Computed values

Formula & Symmetry & Case & Method & Mean atomic volume [Å^3/atom] & expt. \\
\hline
tetragonal ordered Mg$_{0.5}$Hg$_{0.5}$Se & P$\bar{4}$m2 & +2.4% biaxial strain in the (001) plane & WC & 27.8 & - \\
tetragonal V$_3$Pd$_2$ & I4/mmm & - & revTPSS & 13.7 & - \\
tetragonal Ga$_2$SiS & I$\bar{4}$2d & - & LDA & 20.8 & - \\
β-GaS & P63/mmc & -0.75% uniaxial strain along [0001] & MACE-MPA-0+D3(BJ) (machine-learned potential) & 21.2 & unstrained GaS (P63/mmc): volume 21.57 Å³/atom (diffraction) \\
rhombohedral ordered CaMg$_{1.5}$Zn$_{0.5}$ & R$\bar{3}$m & - & PBEsol & 25.3 & - \\
monoclinic Cu$_2$ZnPbO$_4$ & C2/m & - & r2SCAN & 13.3 & - \\
orthorhombic MgNiTh$_2$N$_4$ & Pmm2 & - & HSE12s & 14.9 & - \\
orthorhombic MnCo & Pmma & at 8 GPa & HSE06 & 9.6 & - \\
tetragonal CdSiP$_2$ (cadmium silicon phosphide) & I$\bar{4}$2d & +1.2% uniaxial strain along [110] & r2SCAN & 21.3 & - \\
Ga3AlNSb3 & Cm & - & r2SCAN & 23.6 & - \\
monoclinic Sr$_2$CAs$_2$ClBr & Cm & - & PBEsol & 28.4 & - \\
CuInSe2 & P-4m2 & +3% biaxial strain in the (001) plane & LDA & 24.5 & unstrained CuInSe2 (I-42d): volume 24.29 Å³/atom (diffraction) \\
MgBeGe2P4 & I-4 & +1% biaxial strain in the (110) plane & HSE06 & 19.9 & - \\
orthorhombic Pt$_2$PdGa & Fmmm & - & r2SCAN & 14.9 & - \\
Zr2In & I4/mmm & - & r2SCAN & 22.7 & - \\
tetragonal ordered Cs$_2$Te$_{0.5}$Se$_{0.5}$ & P4/mmm & - & vdW-DF3-opt2 & 52.2 & - \\